Simulation summary

compound	space group	case	observed	theory	remark	result
ordered Zn$_{0.5}$Cd$_{0.5}$Te	No. 115	-	-	PBEsol+D3(BJ)+U	-	computed electronic band gap 1.09 eV
BeHgZnTe$_3$	No. 8	-	-	r²SCAN	-	mean distance d$_{avg}$ of the 4 nearest atoms from the Be site 2.483 angstrom
Pb$_3$STe$_2$	No. 164	-	-	GGA-PBE	-	a-axis lattice constant 4.509 angstrom; lattice parameter c 11.05 angstrom; density 7.756 g/cc; average nearest-neighbour interatomic distance 3.156 angstrom
ordered MgS$_{0.5}$Se$_{0.5}$	No. 115	-0.8% axial strain in the [001] direction	-	r²SCAN+D3(BJ)	-	computed electronic band gap 3.54 eV
ordered Mg$_{0.5}$Zn$_{0.5}$O	No. 160	under biaxial strain of -0.8% in the (0001) plane	Mg0.5Zn0.5O (alloy): band gap = 4.5 eV (film)	HSE06@PBE	-	computed electronic band gap 3.36 eV
LiMnRuO4	Imma	-	-	PBE+U	-	net magnetization 0.29 μB/atom
CdZnSeTe	No. 6	under biaxial strain of -1% in the (001) plane	-	GGA-PBE	-	average electron effective mass 0.07 m0
TiWNbC$_2$	No. 160	cell parameters taken from TiWMoC$_2$	-	SCAN	-	computed electronic band gap 0.00 eV
ordered Sn$_{2.5}$Ge$_{0.5}$C$_2$	No. 44	-	-	PET-MAD-S 1.6 (machine-learned potential)	-	lowest zone-center optical phonon frequency (negative if imaginary) 65.69 cm⁻¹
In5AlP2As4	Cm	-	-	GGA-PBE	-	density 4.859 g/cc; average nearest-neighbour interatomic distance 2.571 angstrom; a-axis lattice constant 22.17 angstrom; b 4.258 angstrom; lattice parameter c 7.392 angstrom; lattice angle β of the conventional cell 109.4 °
silica	No. 1	-	density = 2.281 g/cm³ (α-tridymite, triclinic (pseudo-orthorhombic))	GGA-PBE	-	density 1.903 g/cc; average nearest-neighbour interatomic distance 1.628 angstrom; a-axis lattice constant 4.960 angstrom; b 7.138 angstrom; lattice parameter c 7.148 angstrom; minimum distance from Si to any other atom 1.617 angstrom
KMgAs	No. 129	-	-	GGA-PBEsol	-	lowest zone-center optical phonon frequency (negative if imaginary) 100.5 cm⁻¹
ordered W$_{0.75}$Mo$_{0.25}$S$_2$	No. 44	-	-	PBE+D3(BJ)	-	m$_h$* (harmonic average over directions) 0.660 m0
ordered AlAs$_{0.5}$Sb$_{0.5}$	No. 115	-	-	PBE+D4	without LO-TO splitting	highest Γ-point phonon frequency 364 cm⁻¹
D022 NbAl3	I4/mmm	+1.5% shear strain between [110] and [001]	-	GGA-PBEsol	without LO-TO splitting	highest Γ-point phonon frequency 360 cm⁻¹
Hf$_2$Zr$_3$Ti$_3$Si$_8$	No. 25	-	-	PBEsol+SOC	-	computed electronic band gap 0.00 eV
HAlO2	Pa-3	+0.8% uniaxial strain along [001]	-	HSE06@PBE	-	computed electronic band gap 7.33 eV
MgZnSSe	No. 156	-	-	HSE	-	computed lowest direct band-gap energy E$_{dir}$ 2.676 eV
Mg$_4$SnN$_4$	No. 215	-	-	PET-OMAD-S (machine-learned potential)	-	enthalpy of formation -0.38 eV per atom
beta-NaS	P63/mmc	+1% uniaxial strain along [0001]	unstrained NaS (R-3m): volume = 26.23 Å³/atom (diffraction)	PBE+D4	-	mean atomic volume 22.0 Å^3/atom
InAlAsBi	No. 156	-	-	GGA-PBE	-	mean atomic volume 31.1 Å^3/atom
ordered In$_{0.5}$Al$_{1.5}$O$_3$	No. 146	-	-	GGA-PBEsol	-	enthalpy of formation -2.73 eV per atom
ordered W$_{0.5}$Mo$_{0.5}$S$_2$	No. 160	-	-	GFN1-xTB (tight binding)	doubtful: it relaxed to a cell whose proportions differ from the given one's by over 8%	mean atomic volume 17.2 Å^3/atom
LaSb2As3	P-6m2	-	-	PET-OMAD-S (machine-learned potential)	-	c$_{44}$ 46.51 GPa; Poisson's ratio (Voigt–Reuss–Hill average) 0.326; v$_L$ (polycrystal) 3.865 km s⁻¹; shear sound speed (polycrystalline) 1.963 km s⁻¹; θ$_D$ from the mean sound velocity 221.6 K